{"compound": "Ti3NbSi2", "space_group": "Cmcm, orthorhombic", "method": "PET-OMat-S (machine-learned potential)", "Hill shear modulus [GPa]": 92.63, "polycrystalline Young's modulus (Hill) [GPa]": 230.9, "ω_max(Γ) of the simulation cell [cm⁻¹]": 428.9, "relative energy E_rel (reference: Fmm2 ordering) [meV atom⁻¹]": 0.223, "polycrystalline Poisson's ratio ν (Hill average)": 0.246, "polycrystalline longitudinal sound velocity [km s⁻¹]": 7.335}
{"compound": "C10H22MnN4O16P4", "space_group": "P-1, triclinic", "system": "external pressure of 7.5 GPa", "experiment": "C10H22MnN4O16P4 (P-1) at ambient pressure: volume 9.59 Å³/atom (291 K, diffraction)", "method": "vdW-DF-C09", "mean atomic volume [Å³/atom]": 7}
{"compound": "InGa5BN7", "space_group": "R3m, rhombohedral", "method": "DFT (r2SCAN)", "density ρ [g/cm3]": 6.041, "average distance from each atom to its closest neighbor [Å]": 1.870, "cell length a [Å]": 3.162, "c lattice constant [Å]": 54.51, "mean radius of the first coordination shell around the nitrogen site [Å]": 1.943}
{"compound": "MnS2", "space_group": "R-3m, rhombohedral", "system": "at the lattice parameters of TiS2", "method": "rVV10", "net spin moment [μB per atom]": 1.0}